compound & space group & functional & volume [Å³/atom] & expt. \\
\hline
monoclinic AlTaW$_{2}$O$_{8}$ & P2/c & r²SCAN+U & 10.9 & - \\
monoclinic Tl$_{2}$CuHgBr$_{6}$ & C2/m & r²SCAN+U+rVV10 & 30.6 & - \\
tetragonal Fe$_{2}$Rh$_{4}$GaAl & P4/mmm & DFT (r2SCAN) & 13.4 & - \\
C16H2Br2F10N4 & P-1 & r²SCAN+rVV10 & 11.9 & volume = 12.45 Å³/atom (100 K, diffraction) \\
SrSeO4 & Cmcm & DFT (r2SCAN) & 15.8 & SrSeO4 (P21/c): volume = 14.52 Å³/atom (diffraction) \\
orthorhombic Sr$_{5}$In$_{2}$P$_{6}$ & Pbam & r²SCAN+rVV10 & 26.2 & - \\
trigonal CsCdUBr$_{6}$ & P312 & r²SCAN+U & 42.8 & - \\
triclinic Fr$_{3}$SbH$_{2}$ & P$\bar{1}$ & r²SCAN+rVV10 & 38.8 & - \\
V2PdPt3 & Cmmm & DFT (r2SCAN) & 14.6 & - \\
orthorhombic Ca$_{2}$Zn$_{5}$Si & Cmcm & DFT (r2SCAN) & 19.0 & - \\
trigonal CsKTcI$_{6}$ & P312 & r²SCAN+rVV10 & 48.9 & - \\
triclinic C$_{17}$H$_{11}$NO & P$\bar{1}$ & r²SCAN+rVV10 & 9.6 & - \\
monoclinic Ag$_{5}$Ga & C2/m & DFT (r2SCAN) & 17.1 & - \\
Mg4Rh2Ag3 & P-3m1 & DFT (r2SCAN) & 16.3 & - \\
MgGa2 & Cmmm & DFT (r2SCAN) & 18.1 & MgGa2 (P63/mmc): volume = 19.01 Å³/atom (diffraction) \\
orthorhombic NiBi (nickel bismuthide) & Cmcm & DFT (r2SCAN) & 18.7 & - \\
Ca2PdAl3 & R-3m & DFT (r2SCAN) & 20.1 & - \\
NdCuOSe & P4/nmm & DFT (r2SCAN) & 17.5 & - \\
orthorhombic CuNiAuO$_{4}$ & Imma & r²SCAN+U & 11.1 & - \\
tetragonal SrPa$_{2}$Se$_{5}$ & I4/mcm & r²SCAN+rVV10 & 25.7 & - \\
monoclinic Mn$_{3}$Te$_{2}$Se$_{2}$ & C2/m & DFT (r2SCAN) & 23.3 & - \\
Pb(AsF6)2 & P-4m2 & r²SCAN+rVV10 & 15.0 & - \\
Y2ScPt2 & P4/mbm & DFT (r2SCAN) & 22.5 & - \\
NiPtSb & P21/m & DFT (r2SCAN) & 15.9 & - \\
tetragonal ScPd$_{6}$Au & P4/mmm & DFT (r2SCAN) & 15.6 & - \\
monoclinic Ga$_{2}$TeSe$_{2}$ & Cc & r²SCAN+rVV10 & 26.6 & Ga2TeSe2 (I41md): volume = 28.26 Å³/atom (diffraction) \\
triclinic Cu$_{2}$HgI$_{5}$ & P1 & r²SCAN+U+rVV10 & 34.1 & - \\
monoclinic BaSeF & C2/m & r²SCAN+rVV10 & 24.1 & - \\
rhombohedral Ba$_{2}$BiAt & R$\bar{3}$m & r²SCAN+rVV10 & 47.5 & - \\
monoclinic Er$_{5}$Si$_{4}$ & P2$_{1}$/c & DFT (r2SCAN) & 22.4 & volume = 22.14 Å³/atom (diffraction) \\
tetragonal SrNi$_{4}$Al$_{8}$ & I4/mmm & DFT (r2SCAN) & 14.6 & - \\
monoclinic CuMgPuSe$_{3}$ & P2$_{1}$/m & DFT (r2SCAN) & 22.2 & - \\